| crystal | space group | case | functional | remark | result | experimental value |
|---|---|---|---|---|---|---|
| NiGa₂O₄ | R3m | +0.75% uniaxial deformation along [0001] | DFT (PBE) | - | unit cell dimension a 5.930 Å; lattice constant c 14.68 Å; mass density 5.841 g/cc; mean nearest-neighbour distance 1.960 Å; distance from nickel to the closest atom in its first coordination shell 1.951 Å; d_max from Ni to its first coordination shell 2.103 Å | - |
| 1T-SnSe2 | P-3m1 | - | r²SCAN+rVV10 | - | volume per atom 26 A^3/atom | volume 25.64 Å³/atom (diffraction) |
| Hf₂ZrO₆ | Immm | - | mBJ | doubtful | directional harmonic mean hole mass ⟨1/mh*⟩⁻¹ 0.746 m_e | - |
| Fe₂RhCo | P4/mmm | strained +2.25% in shear between [100] and [001] | vdW-DF-C09 | - | magnetization M 2.1 μ_B/atom | - |
| beta-MnO2 | P42/mnm | -0.5% biaxial strain in the (100) plane | DFT (PBE) | - | mean density of states in a window of roughly ±0.2 eV centred on EF 0.189 states/eV per atom; largest atomic spin magnetic moment 2.501 μ_B; total energy per atom referenced to zero strain 0.253 meV atom⁻¹; average in-plane stress (σxx + σyy)/2 (tensile > 0) -0.816 GPa | unstrained MnO2 (P42/mnm): ordered moment 2.34 μB (for Mn) |
| Heusler TiFe2Sn | Fm-3m | - | DFT (PBEsol) | doubtful | mean density of states in a window of roughly ±0.2 eV centred on EF 0.136 states/eV per atom | - |
| h-BN | P63/mmc | -3% biaxial strain in the (0001) plane | rev-vdW-DF2 | - | effective mass of electrons 0.53 m_e | - |
| SnSi₄C₂Ge₃ | Cm | -1% uniaxial deformation along [001] | DFT (PBE) | - | unit cell dimension a 12.37 Å; unit-cell parameter b 3.592 Å; lattice constant c 8.883 Å; mass density 4.537 g/cc; mean nearest-neighbour distance 2.098 Å; distance from tin to the closest atom in its first coordination shell 2.247 Å | - |
| Pb₃HfTi₂O₉ | Cmmm | P = 6 GPa | SevenNet-0 (machine-learned potential) | - | volume per atom 13 A^3/atom | - |
| B2 MnPd | Pm-3m | - | DFT (r2SCAN) | - | volume per atom 15 A^3/atom | volume 15.63 Å³/atom (diffraction) |
| ordered Al₀.₇₅Ga₀.₂₅As | P3m1 | - | GFN1-xTB (tight binding) | - | B0 65 GPa | - |
| Ga₃PAs₂ | P3m1 | ordered, space group P3m1, 17% unlike pairs | HSE06@PBE | - | computed minimum direct band gap 1.244 eV | - |
| Fe₇Co | Im-3m | - | DFT (PBE) | - | magnetization M 2.1 μ_B/atom | - |
| ordered NaCl₀.₇₅Br₀.₂₅ | I4/mmm | biaxially strained by +0.75% in the (100) plane | DFT (PBE) | - | volume per atom 24 A^3/atom | - |
| PbSrZr2O6 | Amm2 | - | DFT (PBE) | - | effective mass of electrons 0.93 m_e | - |
| Ag₂ScAlO₄ | P-6m2 | - | MACE-MPA-0+D3(BJ) (machine-learned potential) | - | lowest optical phonon frequency at Γ (imaginary shown as negative) 28.18 cm⁻¹ | - |
| hexagonal Ni2In | P63/mmc | at 8 GPa | TPSS | - | mean density of states in a window of roughly ±0.2 eV centred on EF 0.644 states/eV per atom | - |
| ordered SiAs₀.₅P₀.₅ | - | 2D form, ε_biax = +1% in plane | revTPSS | doubtful | ionization potential 5.8 eV | - |
| PbGeSi | P3m1 | - | DFT (PBEsol) | - | mean density of states in a window of roughly ±0.4 eV centred on EF 0.205 states/eV per atom | - |
| ReSTe | R3m | P = 2 GPa | vdW-DF-cx | - | mean density of states in a window of roughly ±0.2 eV centred on EF 0.711 states/eV per atom; mean Fermi velocity ⟨vF⟩ 3.409 10⁵ m/s | - |
| ordered In₀.₅Sc₀.₅N | C2/m | - | DFT (PBEsol) | doubtful | directional harmonic mean hole mass ⟨1/mh*⟩⁻¹ 0.603 m_e | - |
| wolframite-type ScTaO₄ | - | biaxially strained by -4.5% in the (001) plane | DFT (PBEsol) | - | total energy per atom referenced to zero strain 49.72 meV atom⁻¹; average in-plane stress (σxx + σyy)/2 (tensile > 0) -16.13 GPa | - |
| ordered Sn₀.₂₅Ge₀.₁₂₅Si₀.₆₂₅ | Pm | - | SevenNet-l3i5 (machine-learned potential) | - | volume per atom 24 A^3/atom | - |
| FeSi-type RuGe | - | biaxially strained by -0.75% in the (001) plane | MACE-MPA-0+D3(BJ) (machine-learned potential) | - | lowest optical phonon frequency at Γ (imaginary shown as negative) 122.0 cm⁻¹ | - |
| AlWMo₂ | P2/m | biaxially strained by +0.8% in the (100) plane | DFT (r2SCAN) | - | d_max from W to its first coordination shell 2.741 Å; (100) out-of-plane strain -0.577 % | - |
| Pt₅Pd₃Si₈ | Pm | -2% uniaxial deformation along [001] | DFT (PBEsol) | - | mean density of states in a window of roughly ±0.4 eV centred on EF 0.243 states/eV per atom; total energy per atom referenced to zero strain 3.270 meV atom⁻¹; longitudinal stress in uniaxial tension (+) or compression (−) -3.619 GPa | - |
| Lu2TaNbO8 | P2 | -2.4% biaxial strain in the (010) plane | DFT (PBE) | doubtful: the result may have an error that comes from the set-up or the analysis | effective mass of electrons 4.26 m_e | - |
| Mg2CdSbCl3 | P4/mmm | - | DFT (PBE) | - | mass density 3.637 g/cc; mean nearest-neighbour distance 2.760 Å; unit cell dimension a 5.687 Å; lattice constant c 5.492 Å; mean distance d_avg of the 6 nearest atoms from the Sb site 2.811 Å | - |
| SiC | P63/mmc | - | GFN1-xTB (tight binding) | - | volume per atom 17 A^3/atom | SiC (R3m): volume 10.35 Å³/atom (diffraction) |
| CuCdZn₄O₆ | Cm | - | DFT (LDA) | doubtful: it includes the strain energy of another functional's geometry | formation energy from the elements -1.3 eV per atom | - |
| LuFe₂O₄ | C2/m | biaxially strained by +2% in the (001) plane | DFT (PBE) | - | largest atomic spin magnetic moment 3.600 μ_B; average in-plane stress (σxx + σyy)/2 (tensile > 0) 3.880 GPa | - |
| MnCoSi | Pnma | - | DFT (PBE) | - | mean density of states in a window of roughly ±0.4 eV centred on EF 0.681 states/eV per atom; spin polarization ratio near the Fermi energy -21.59 %; largest atomic spin magnetic moment 2.725 μ_B | ordered moment 2.6 μB (for Mn, 4.2 K, neutron diffraction) |